Calculated properties

Within RPBE, hcp Al (#194) is found to have a mean atomic volume of 16.8 Å³ per atom. As measured, Al (Fm-3m) has a volume of 16.60 Å³/atom (diffraction).
VNbC2 (P-6) was studied in PET-OMat-S (machine-learned potential), where its K0 equals 234 GPa.
Within PBE+D3(BJ), a two-dimensional (2D) nanosheet of SnMo3Te8 (remark: doubtful) is found to have a WF of 4.53 eV.
hexagonal ReWS4 (#187) was studied in PBE+D3(BJ), where its mean atomic volume equals 17.1 Å³ per atom.